Calculated properties

Task: estimate the r2SCAN result for Nb3Au2 in I4/mmm, tetragonal (+3% axial strain in the [001] direction).
Answer: lattice constant a 3.367 Å, lattice constant c 15.74 Å, density 12.52 g/cm³, mean distance to the nearest neighbour 2.845 Å, shortest distance from Au to its first shell of neighbours 2.846 Å and longest distance from Au to its first shell of neighbours 3.367 Å
When unstrained Nb3Au2 (I4/mmm) is measured, a = 3.38, c = 15.18 Å (diffraction).

Q: What does r2SCAN give for Nb2NiPt in P2/m (+1.5% biaxial strain in the (001) plane)?
A: The lattice constant a is 5.000 Å, the lattice constant b is 2.801 Å, the lattice constant c is 8.845 Å, the density is 11.79 g/cm³, the mean distance to the nearest neighbour is 2.656 Å and the shortest distance from Nb to its first shell of neighbours is 2.607 Å.

Task: estimate the r2SCAN result for Pt2Ni2GeSi3 in Pm, monoclinic.
Answer: lattice constant a 5.413 Å, lattice constant b 3.475 Å, lattice constant c 5.868 Å, density 9.995 g/cm³, mean distance to the nearest neighbour 2.346 Å and β of the conventional cell 90.19 °

Task: estimate the HSE06+D3 result for C4H12Cl2PtS2 in P21/c, monoclinic (at 0.5 gigapascals).
Answer: lattice constant a 8.254 Å, lattice constant b 5.904 Å, lattice constant c 11.10 Å, density 2.756 g/cm³, mean distance to the nearest neighbour 1.327 Å and shortest distance from C to its first shell of neighbours 1.086 Å
Experimentally, C4H12Cl2PtS2 (P21/c) has a = 8.464 Å (single crystal, 295 K, single-crystal X-ray diffraction, on the paper's own axes).

Q: What does r2SCAN+D3(BJ) give for ZrTi2Se6 in C2/m, monoclinic (+2% isotropic strain within the (001) plane)?
A: The lattice constant a is 16.55 Å, the lattice constant b is 3.704 Å, the lattice constant c is 7.442 Å, the density is 5.027 g/cm³, the mean distance to the nearest neighbour is 2.567 Å and the shortest distance from Se to its first shell of neighbours is 2.526 Å.

Q: What does HSE06+D3 give for Ga5Al3Se5S3 in P3m1, trigonal (+0.75% axial strain in the [1-100] direction)?
A: The lattice constant a is 3.702 Å, the lattice constant c is 32.59 Å, the density is 3.970 g/cm³, the mean distance to the nearest neighbour is 2.403 Å, the shortest distance from Ga to its first shell of neighbours is 2.358 Å and the longest distance from Ga to its first shell of neighbours is 2.495 Å.

Q: What does PBEsol give for TiFe3In2 in P4/mmm, tetragonal (remark: doubtful)?
A: The lattice constant a is 3.021 Å and the lattice constant c is 9.458 Å.

Task: estimate the r2SCAN result for Mo5Ru3Ni2 in Cm, monoclinic (at 10 gigapascals).
Answer: lattice constant a 9.890 Å, lattice constant b 2.673 Å, lattice constant c 10.25 Å, density 11.05 g/cm³ and mean distance to the nearest neighbour 2.560 Å

Q: What does r2SCAN give for BaSr3Pt4Te4 in C2/m, monoclinic (-1% axial strain in the [010] direction)?
A: The lattice constant a is 19.46 Å, the lattice constant b is 4.575 Å, the lattice constant c is 8.049 Å, the density is 8.609 g/cm³, the mean distance to the nearest neighbour is 2.913 Å and the shortest distance from Ba to its first shell of neighbours is 3.496 Å.

Q: What does r2SCAN give for La5As4Bi in I4/mmm, tetragonal?
A: The lattice constant a is 4.456 Å, the lattice constant c is 31.41 Å, the density is 6.407 g/cm³ and the mean distance to the nearest neighbour is 3.082 Å.

Task: estimate the r2SCAN result for Hf3ZrPd4Ge4 in Pm, monoclinic (+0.5% isotropic strain within the (001) plane).
Answer: lattice constant a 6.698 Å, lattice constant b 3.959 Å, lattice constant c 7.675 Å, density 10.96 g/cm³, mean distance to the nearest neighbour 2.610 Å and shortest distance from Hf to its first shell of neighbours 2.762 Å

Task: estimate the HSE06 result for KRb5Ag2Br4 in C2/m, monoclinic (-0.75% axial strain in the [100] direction).
Answer: lattice constant a 8.576 Å, lattice constant b 15.13 Å, lattice constant c 8.661 Å, density 3.147 g/cm³, mean distance to the nearest neighbour 3.464 Å and shortest distance from Rb to its first shell of neighbours 3.449 Å

Task: estimate the r2SCAN+rVV10 result for Sn2Ge2SeTe3 in Pm, monoclinic (-0.8% axial strain in the [010] direction).
Answer: lattice constant a 4.726 Å, lattice constant b 4.160 Å, lattice constant c 11.85 Å, density 6.019 g/cm³, mean distance to the nearest neighbour 2.722 Å and shortest distance from Ge to its first shell of neighbours 2.515 Å

Task: estimate the r2SCAN result for VAlF5 in Immm, orthorhombic.
Answer: lattice constant a 3.537 Å, lattice constant b 6.187 Å, lattice constant c 7.595 Å, density 3.455 g/cm³ and mean distance to the nearest neighbour 1.826 Å

Q: What does r2SCAN give for tetragonal Nb5Ge3 (at 5 gigapascals)?
A: The lattice constant a is 6.634 Å, the lattice constant c is 11.92 Å, the density is 8.641 g/cm³, the mean distance to the nearest neighbour is 2.609 Å, the shortest distance from Ge to its first shell of neighbours is 2.518 Å and the longest distance from Ge to its first shell of neighbours is 2.980 Å.
Experiment gives Nb5Ge3 (W5Si3 type, I4/mcm) at ambient pressure a density of 8.55 g/cm³ (X-ray density). Experiment gives Nb5Ge3 (α, Mo5Si3 type, I4/mcm) at ambient pressure a = 10.148, c = 5.152 Å.

Task: estimate the PBEsol result for Mn4GaC2As in P-6m2, hexagonal (ferromagnetically ordered).
Answer: lattice constant a 2.933 Å, lattice constant c 11.60 Å, density 7.465 g/cm³ and mean distance to the nearest neighbour 2.107 Å

Q: What does r2SCAN give for CoPd2NiGe8 in C2?
A: The lattice constant a is 5.884 Å, the lattice constant b is 11.18 Å, the lattice constant c is 5.810 Å, the density is 7.919 g/cm³, the mean distance to the nearest neighbour is 2.510 Å and the β of the conventional cell is 90.13 °.

Task: estimate the r2SCAN result for tetragonal CrB in I41/amd, tetragonal (at 5 gigapascals).
Answer: lattice constant a 2.888 Å, lattice constant c 15.53 Å, density 6.441 g/cm³, mean distance to the nearest neighbour 1.950 Å, shortest distance from Cr to its first shell of neighbours 2.135 Å and longest distance from Cr to its first shell of neighbours 2.245 Å
Experiment gives CrB (MoB type (low-temperature modification), I41/amd) at ambient pressure a = 2.94, c = 15.72 Å. Experiment gives CrB (tetragonal, I41/amd) at ambient pressure a density of 6200 kg/m³.

Task: estimate the r2SCAN result for MgY2Ni4Si3 in P-4m2, tetragonal (+1.5% isotropic strain within the (110) plane).
Answer: lattice constant a 3.992 Å, lattice constant c 9.795 Å, density 5.546 g/cm³, mean distance to the nearest neighbour 2.467 Å, shortest distance from Mg to its first shell of neighbours 2.445 Å and longest distance from Mg to its first shell of neighbours 2.445 Å

Q: What does HSE06 give for Ca4N2ClI in R-3m, rhombohedral?
A: The lattice constant a is 3.733 Å, the lattice constant c is 41.72 Å, the density is 3.471 g/cm³ and the mean distance to the nearest neighbour is 2.635 Å.

Q: What does r2SCAN give for PbSn2Se3 in Immm (+1.5% biaxial strain in the (001) plane)?
A: The lattice constant a is 4.354 Å, the lattice constant b is 6.164 Å, the lattice constant c is 12.75 Å, the density is 6.617 g/cm³, the mean distance to the nearest neighbour is 3.023 Å and the shortest distance from Se to its first shell of neighbours is 3.005 Å.

Q: What does r2SCAN+D3(BJ) give for C26H18Se2 in P-1, triclinic (at 2 gigapascals)?
A: The lattice constant a is 9.636 Å, the lattice constant b is 9.990 Å, the lattice constant c is 10.37 Å, the density is 1.910 g/cm³, the mean distance to the nearest neighbour is 1.170 Å and the shortest distance from Se to its first shell of neighbours is 1.906 Å.
Experimentally, C26H18Se2 (P-1) has a = 10.598, b = 11.575, c = 9.947 Å (single crystal, 292.2 K, single-crystal X-ray diffraction, on the paper's own axes).

Q: What does r2SCAN give for MnFe8Ni3 in Pmmm, orthorhombic (at 2.5 gigapascals)?
A: The lattice constant a is 4.003 Å, the lattice constant b is 4.030 Å, the lattice constant c is 8.590 Å, the density is 8.121 g/cm³, the mean distance to the nearest neighbour is 2.452 Å and the shortest distance from Ni to its first shell of neighbours is 2.453 Å.

Q: What does rVV10 give for ErSeBr in Pmmn, orthorhombic (remark: not the ground state; doubtful)?
A: The lattice constant a is 4.151 Å and the lattice constant c is 7.824 Å.

Task: estimate the PBEsol result for α-Li3Sb (+2.4% isotropic strain within the (0001) plane).
Answer: lattice constant a 4.754 Å, lattice constant c 8.252 Å, density 2.932 g/cm³, mean distance to the nearest neighbour 2.718 Å, shortest distance from Sb to its first shell of neighbours 2.745 Å and longest distance from Sb to its first shell of neighbours 3.057 Å
Measurements on unstrained Li3Sb (hexagonal Na3As (D0_18) type, P63/mmc) find a = 4.71, c = 8.326 Å (high-temperature modification). Measurements on unstrained Li3Sb (α, Na3As type, P63/mmc) find a density of 2.98 g/cm³ (X-ray density).

Q: What does r2SCAN give for pyrite-type PbO2?
A: The lattice constant a is 5.377 Å, the density is 10.22 g/cm³, the mean distance to the nearest neighbour is 2.196 Å, the shortest distance from Pb to its first shell of neighbours is 2.196 Å and the longest distance from Pb to its first shell of neighbours is 2.196 Å.
When PbO2 (P42/mnm) is measured, the density is 9640 kg/m³ (298 K).

Q: What does r2SCAN give for Ti3Fe2Pd in P4/mmm, tetragonal (+2% isotropic strain within the (001) plane)?
A: The lattice constant a is 2.949 Å, the lattice constant c is 9.596 Å, the density is 7.197 g/cm³, the mean distance to the nearest neighbour is 2.591 Å, the shortest distance from Pd to its first shell of neighbours is 2.781 Å and the longest distance from Pd to its first shell of neighbours is 2.949 Å.

Task: estimate the PBEsol result for Ti8CoPd3 in P4/mmm (+2% biaxial strain in the (110) plane).
Answer: lattice constant a 3.037 Å, lattice constant c 20.08 Å, density 6.830 g/cm³, mean distance to the nearest neighbour 2.662 Å, shortest distance from Co to its first shell of neighbours 2.561 Å and longest distance from Co to its first shell of neighbours 2.631 Å

Q: What does HSE06 give for K2SI3Br3 in Fmm2, orthorhombic (+0.8% isotropic strain within the (001) plane)?
A: The lattice constant a is 10.80 Å, the lattice constant b is 11.08 Å, the lattice constant c is 10.88 Å, the density is 3.728 g/cm³, the mean distance to the nearest neighbour is 2.851 Å and the shortest distance from I to its first shell of neighbours is 2.647 Å.

Task: estimate the PBEsol result for HgGeSe in Pmn21 (+1.2% biaxial strain in the (001) plane).
Answer: lattice constant a 3.789 Å, lattice constant b 7.194 Å, lattice constant c 5.553 Å, density 7.727 g/cm³, mean distance to the nearest neighbour 2.738 Å and shortest distance from Ge to its first shell of neighbours 2.599 Å

Q: What does r2SCAN give for Ir3Si2 in P-3m1, trigonal?
A: The lattice constant a is 3.985 Å, the lattice constant c is 5.155 Å, the density is 14.82 g/cm³, the mean distance to the nearest neighbour is 2.415 Å, the shortest distance from Si to its first shell of neighbours is 2.386 Å and the longest distance from Si to its first shell of neighbours is 2.739 Å.
In experiments on Ir3Si2 (hexagonal, P63/mmc), the density is 15.22 g/cm³.

Q: What does r2SCAN give for MgHg3S2Se2 in R3m, rhombohedral (-2% isotropic strain within the (0001) plane)?
A: The lattice constant a is 4.168 Å, the lattice constant c is 42.10 Å, the density is 6.671 g/cm³, the mean distance to the nearest neighbour is 2.548 Å, the shortest distance from Hg to its first shell of neighbours is 2.550 Å and the longest distance from Hg to its first shell of neighbours is 2.662 Å.